Within PBE+D3(BJ), CuAlSe2 (R-3m) is found to have an effective mass of electrons of 0.35 m_e.

hcp Au (P63/mmc) was studied in DFT (PBEsol), where its theoretical density equals 18.89 g/cc, its lattice constant a equals 2.877 Å and its unit-cell parameter c equals 4.829 Å. When it is measured, a = 2.9, c = 4.88 Å (diffraction). When Au (Fm-3m) is measured, the density is 19 g/cm³ (rounded to integer).

Within DFT (PBE), orthorhombic MnFePtNi (Pmm2) is found to have a lattice constant a of 2.728 Å, a unit cell dimension b of 3.584 Å, a unit-cell parameter c of 5.398 Å, a theoretical density of 11.47 g/cc, an average nearest-neighbor distance ⟨d_NN⟩ of 2.600 Å and a shortest bond length from Mn to its first coordination sphere of 2.596 Å.

trigonal K4SbTaO6 (P3) (-4.5% [0001] uniaxial strain) was studied in DFT (PBE), where its lattice constant a equals 6.137 Å, its unit-cell parameter c equals 6.292 Å, its theoretical density equals 4.492 g/cc, its average nearest-neighbor distance ⟨d_NN⟩ equals 2.187 Å, its shortest bond length from K to its first coordination sphere equals 2.542 Å and its maximum first-shell K–neighbour separation r_max equals 3.569 Å.